1. C₅H₅NO₃S [P2₁/c, #14], at a pressure of 3 GPa: HSE06+D3 unit cell dimension a 5.008 Å, lattice constant b 14.65 Å, cell length c 7.620 Å, volumetric mass density 2.031 g/cm^3, nearest-neighbor distance averaged over all atoms 1.189 Å, minimum first-shell distance around O 1.436 Å [expt.: C5H5NO3S (P21/c): a = 5.428 Å (single crystal, 298 K, single-crystal X-ray diffraction, on the paper's own axes)]
2. ScGeSbSe₄ [R3m, #160], +0.8% biaxial strain parallel to (0001): LDA atomic volume 23 A^3/atom
3. CsSnBr₃ [P4/mbm, #127], in the CsPbBr₃ lattice: revM11 absorption edge at α = 10 μm⁻¹ 6.379 eV, reflectivity at 589 nm 7.765 %, index of refraction at 589 nm 1.773, optical extinction coefficient at a wavelength of 589 nm 0.000, index of refraction at 193 nm 2.399, optical extinction coefficient at a wavelength of 193 nm 0.176
4. ordered In₀.₇₅Al₀.₂₅P₀.₅Sb₀.₅ [C2, #5]: PBEsol atomic volume 28 A^3/atom
5. TiTa₇ [P4/mmm, #123]: LAK computed Eg 0.0 eV
6. In₃Al₂N₄Sb [R3m, #160]: LDA atomic volume 16 A^3/atom
7. MoTaS₄ [Pmmn, #59]: mBEEF DOS near EF (about ±0.4 eV) 0.435 states/eV per atom
8. pyrite-type PtN₂, biaxially strained by +1.6% in the (001) plane, cell otherwise fixed: r²SCAN+D3(BJ)+SOC (remark: doubtful) orientationally averaged effective hole mass (harmonic average) 0.284 m_e